Benchmark for Yb2Ru3Ga10 (P4/mbm)

Volume. Calculations give 16.47 Å³/atom with r2SCAN. Measurements give 16.40 Å³/atom (293 K, diffraction).